Li substituting for Mg in MgNi2In [P4/mmm] (1 in 8) was studied in r2SCAN, where its unit-cell parameter a equals 4.157 Å, its unit cell dimension c equals 3.297 Å, its ⟨d⟩ from the doped site to its 8 NNs equals 2.642 Å and its change in average atomic volume equals -0.879 %.

Within HSE06, Mg3 S1 Te4 Zn2 [Cm] is found to have a calculated VBM–CBM gap of 1.66 eV.

Within HISS, the (100) face of Cu1 Ga1 O4 Sn2 [C2/m] (16.9 Å slab) (remark: doubtful: it includes the strain energy of another functional's geometry) is found to have a surface formation energy of 0.20 J/m^2.

A neutral Te vacancy defect in Pt1 S3 Sn1 Te1 [P3m1] (supercell size: 24 atoms, reference: pure elements) was studied in PET-OMat-S (machine-learned potential) (remark: doubtful: it includes the strain energy of another functional's geometry), where its formation energy equals -0.31 eV.

Within r2SCAN, Co1 Cu7 Pt4 [P2/m] is found to have a cell volume per atom of 12.9 Å³ per atom.

Within r2SCAN, a neutral Cd vacancy defect (site 3 of 3) in Cd3 Ga2 Ge1 O8 [Cm] (simulation box of 28 atoms) is found to have a total spin magnetic moment of the cell of 2 Bohr magnetons and a largest atomic spin magnetic moment of 0.602 Bohr magnetons.

Al1 As1 Ca1 O1 [P6_3mc] was studied in HSE06, where its formation energy per atom equals -1.97 eV/atom.

Nb1 Ni1 O4 [I4_1md] was studied in r2SCAN, where its unit-cell parameter a equals 6.595 Å and its unit cell dimension c equals 5.848 Å.

A neutral Ta-on-W antisite (site 2 of 3) in TaW3S2Se6 [P3m1] (36-atom cell) was studied in HSE06+D3(BJ), where its electronic density of states near the Fermi level (within about 0.4 eV) equals 0.229 states/eV per atom.

Within optB88-vdW, the (010) face of Al6 Cu5 Rh1 [Cmmm] (12.6 Å slab) is found to have an electronic density of states near the Fermi level (within about 0.2 eV) of 0.248 states/eV per atom.

Within HSE03, the (001) face of Co1 Pd2 [C2/m] (17.8 Å slab) (remark: doubtful: the cells may be in different spin or electronic states, so their differences needn't come from the stated change) is found to have a net magnetization of 0.94 μB/atom.

The (110) surface of MgGa2 [I4/mmm] (4.3 Å film) was studied in PBEsol+D3(BJ) (remark: doubtful), where its electronic density of states near the Fermi level (within about 0.2 eV) equals 0.482 states/eV per atom.

Within r2SCAN, an As-on-Se substitution (site 1 of 3) in Be2 Se3 Zn1 [Cc] (1 in every 18 substituted) is found to have a substitution energy of 2.44 eV.

Within r2SCAN, CaGeO3 wollastonite is found to have a unit-cell parameter a of 7.301 Å, a lattice constant b of 7.543 Å and a unit cell dimension c of 8.135 Å. Experimentally, it has a = 7.292 Å (crystal structure refinement, on the paper's own axes).

Within PBEsol, Ni7 Pd3 [P-6m2] is found to have a single-crystal elastic constant C13 of 143.6 GPa, a single-crystal elastic constant C33 of 346.2 GPa, a single-crystal elastic constant C44 of 49.03 GPa, a largest atomic spin magnetic moment of 0.775 Bohr magnetons and a polycrystalline Poisson's ratio ν (Hill average) of 0.354.

A P-on-S substitution (site 1 of 3) in a sheet of Ga2 In2 S3 Te3 (1 in every 6 substituted) was studied in LDA (remark: doubtful), where its work function equals 5.81 eV.